According to r²SCAN+rVV10, BiNa2 in Immm has a volume of 29.3 Å³/atom.
At the r²SCAN+rVV10 level, Ca4P2I in R-3m shows a volume of 31.9 Å³/atom.
At the r²SCAN+rVV10 level, AsSe2 in C2 shows a volume of 26.5 Å³/atom.
According to DFT-r2SCAN, Sr7Mn6O20 in Amm2 has a volume of 12.7 Å³/atom.
According to DFT-r2SCAN, Ag2BiCuAl4O12 in Pmmm has a volume of 9.7 Å³/atom.
At the DFT-r2SCAN level, LaPdGeO in P4/nmm shows a volume of 18.9 Å³/atom.
According to r²SCAN+rVV10, ordered WSe1.5S0.5 in P63/mmc has a volume of 20.1 Å³/atom.
At the DFT-r2SCAN level, W2AcTlO8 in I-4 shows a volume of 16.2 Å³/atom.
In the lab, Al2Cu (I4/mcm) shows a volume of 14.96 Å³/atom (diffraction). At the DFT-PBEsol level, θ-Al2Cu shows a volume of 14.4 Å³/atom.
At the DFT-r2SCAN level, Rh3Mn2Sb in P-3m1 shows a volume of 15.0 Å³/atom.
According to DFT-r2SCAN, Mo3Te2O15 in Cc has a volume of 12.2 Å³/atom.
According to r²SCAN+rVV10, Cd5Hg5Te2S8 in P-4 has a volume of 26.9 Å³/atom.